Calculated properties

germanium monosulfide (P6_3mc), sheet, 2 monolayers by r²SCAN+rVV10 (remark: doubtful) => electron affinity 4.64 eV [expt.: GeS (Pnma): electron affinity = 4.11 eV (photoemission ionisation energy minus band gap)]